As measured, HfO2 (P21/c) has a formation enthalpy of -1145 kJ/mol (298 K, Barin thermochemical tables). revPBE gives cubic HfO2 a formation energy per atom of -3.20 eV per atom. PBE+U predicts that GaMnF5 in Cmcm has a formation energy per atom of -2.94 eV per atom. DFT (PBEsol) gives B3NPAs in P3m1 (remark: doubtful: it includes the strain energy of another functional's geometry) a formation energy per atom of -0.07 eV per atom. PBE+D3(BJ) predicts that VSeS in P-6m2 has a formation energy per atom of -0.83 eV per atom.